Computed values

rev-vdW-DF2 predicts that Si2CGe(11-20) (P3m1) (film thickness 3.5 Å) has a computed VBM–CBM gap of 0.3 eV.

DFT-HSE06 predicts that Pb3S2Se(100) (C2/m) (film thickness 6.4 Å) has a computed VBM–CBM gap of 0.5 eV.

PBEsol+D3(BJ) predicts that the (100) surface of Rb2SnO2 (P212121) (11.8 Å film) has a computed VBM–CBM gap of 1.9 eV.

B3LYP gives LiCuS(11-20) (P6_3/mmc) (film thickness 9.7 Å) a computed VBM–CBM gap of 3.8 eV. As measured, LiCuS (phase not stated) has an optical gap of 2.0 eV (assuming indirect transition, sputtered film, optical transmission and reflection).

DFT-r2SCAN gives OsGa3(001) (P4_2/mnm) (film thickness 13.5 Å) a computed VBM–CBM gap of 0.0 eV.

HSE06@PBE predicts that an isolated sheet of ordered W0.5Mo0.5Se2 (Cc) (2-layer stack) has a computed VBM–CBM gap of 1.7 eV. Experiment gives W0.5Mo0.5Se2 (monolayer, P63/mmc) an optical gap of 1.65 eV (monolayer, 12 K, photoluminescence).

HSE06+D3(BJ) gives AgCl (F-43m) a computed VBM–CBM gap of 2.7 eV. Experiment gives AgCl (rock-salt, Fm-3m) a band gap of 3.2 eV (300 K, indirect).

DFT (LDA) gives ordered ZnS0.8Te0.2(100) (I-4m2) (film thickness 5.9 Å) a computed VBM–CBM gap of 1.4 eV.